Formula  Space group  Theory  Remark  Mean atomic volume [A^3/atom]  expt.
TaTi4C5  I4/m  DFT-r2SCAN  -  10  -
Ag6InAl  R-3  DFT-PBEsol  -  18  -
TaMn2Cr3  Amm2  DFT-r2SCAN  -  12  -
Mg2RhNiSb2  Ibam  MACE-MPA-0 (machine-learned potential)  -  19  -
AgNbSeS2  Cmc21  PET-OMAD-S (machine-learned potential)  -  18  -
monazite-type SrSeO4  -  MACE-MPA-0 (machine-learned potential)  -  15  volume 14.52 Å³/atom (diffraction)
Tl2PtCl6  Fm-3m  DFT-HSE06  -  28  volume 25.79 Å³/atom (diffraction)
corundum-type V2O3  R-3c  DFT-PBEsol  doubtful  9  volume 9.86 Å³/atom (diffraction)